DFT results

According to PET-MAD-S 1.6+D3(BJ) (machine-learned potential), a freestanding sheet of Bi2Sb4Te9 (+2% biaxial strain in its plane) has a total energy per atom referenced to zero strain of 5.012 meV/atom and a mean in-plane 2D stress (positive = tensile) of 1.242 N/m.
At the LAK level, Ca2ZrSnO6 (Amm2) (remark: doubtful: it includes the strain energy of another functional's geometry) shows a formation energy per atom of -2.97 eV/atom.
Experimentally, unstrained PdMn (P4/mmm) has a band gap of 0 eV (metallic, no gap). According to SCAN, B2 PdMn (+1% biaxial strain in the (001) plane) has a computed bandgap of 0.00 eV.
According to GGA-PBE, BiTiO3 (Pm-3m) (at 2 GPa) has a volume per atom of 12.4 Å³/atom.
At the r²SCAN level, NbFeLiO4 (Imma) shows a magnetic moment per atom of 0.57 μB/atom.
At the HSE06@PBE level, Y2GaInN4 (Pm) shows a computed min. direct gap of 1.740 eV.
According to SevenNet-0 (machine-learned potential), WHfO5 (Pm) (+1.5% biaxial strain in the (100) plane) has a volume per atom of 14.6 Å³/atom.
According to DFT-LDA, SbGaSeTe2 (R3m) (remark: without LO-TO splitting) has a highest-frequency Γ mode without LO–TO splitting of 188 cm⁻¹.
At the GGA-PBE level, SiSnO4 (Cmmm) shows a total (electronic + ionic) dielectric constant of 14.0.
At the GGA-PBEsol level, MoHfN2 (P-6m2) (-3% uniaxial strain along [1-100]) shows an average DOS within approximately ±0.2 eV of the Fermi level of 0.252 states/eV per atom and a Fermi velocity averaged over the Fermi surface of 2.932 10⁵ m/s.
According to PET-OMAD-S+D3(BJ) (machine-learned potential), WSTe (R3m) has a volume per atom of 19.2 Å³/atom.
Experimentally, unstrained Li2O (antifluorite, Fm-3m) has a highest zone-centre phonon of 520 cm⁻¹ (powder, Raman spectroscopy). According to PET-MAD-S 1.6 (machine-learned potential), Li2O (Fm-3m) (+1.2% biaxial strain in the (110) plane) (remark: without LO-TO splitting) has a highest-frequency Γ mode without LO–TO splitting of 560 cm⁻¹.
According to GGA-PBEsol, Ga2NaKTe4 (I422) (-1% uniaxial strain along [110]) has a unit cell dimension a of 8.254 angstrom, a unit-cell parameter c of 6.846 angstrom, a density of 5.069 g/cm³, a mean nearest-neighbour distance of 2.844 angstrom, a shortest Ga–X distance (X in the first shell) of 2.649 angstrom and a maximum distance from Ga to its first-shell neighbors of 2.654 angstrom.
At the GGA-PBEsol level, ZrZn3 (Pm-3m) (remark: without LO-TO splitting) shows a highest-frequency Γ mode without LO–TO splitting of 224 cm⁻¹.
At the PET-MAD-S 1.6 (machine-learned potential) level, AgAlW2O8 (C2/c) shows a lowest q = 0 optical phonon frequency ν_opt (minus sign if imaginary) of 66.60 cm⁻¹.
At the LDA (VWN) level, W (Im-3m) shows an average DOS within approximately ±0.2 eV of the Fermi level of 0.478 states/eV per atom and a Fermi velocity averaged over the Fermi surface of 8.383 10⁵ m/s.